Calculated properties

At the HSE06 level, Mg6ZnAlSbTe7 (space group Pmn21) shows a computed Eg^dir of 2.30 eV.
According to r²SCAN, CsRbSc4Hf6N12 (space group P2/m) has an energy above the convex hull of competing phases of 25 meV per atom and a D(EF) of 0.13 per eV per atom.
According to r²SCAN, the (311) VFeBi surface (space group F-43m) has a surface energy σ of 0.9 J m⁻².
According to HSE06, BaCaSi (space group P63mc) has a computed Eg^dir of 0.71 eV and a computed Eg^SOC of 0.58 eV.
According to r²SCAN, BaO (space group P63/mmc) has a bulk modulus B of 74 GPa. Measurements on BaO (Fm-3m) find a bulk modulus of 72 GPa (adiabatic).
At the r²SCAN level, Bi2MgO6 (space group P42/mnm) shows a calculated density of 7.81 g/cc and an E_coh of 3.98 eV/atom.
According to r²SCAN, the (001) Cu2Ti3O7 surface (space group P21/c) (remark: with the H2O split) has an Ead of H2O on a metal(loid) cation of -0.93 eV and an adsorption energy difference (CO minus H2O) at a metal or metalloid cation site of -0.43 eV.
According to r²SCAN, KPt2Ge (space group I4/mcm) has a formation energy from the elements of -0.3 eV/atom.
According to r²SCAN, the (20-1) surface of FeCoSi2 (space group P21) has a surface energy σ of 2.4 J m⁻².
According to r²SCAN, Sr12Ti10GeSiO36 (space group P2/m) has a formation energy from the elements of -3.3 eV/atom.
According to G0W0 from r2SCAN, InGaN2 (space group I-42d) has a computed Eg (G0W0) of 1.54 eV. As measured, In0.5Ga0.5N (alloy, wurtzite, P63mc) has a band gap of 1.75 eV (film, 295 K, optical absorption).
At the r²SCAN level, the (0001) surface of LaSiTe3 (space group R-3) shows a surface energy σ of 0.0 J m⁻².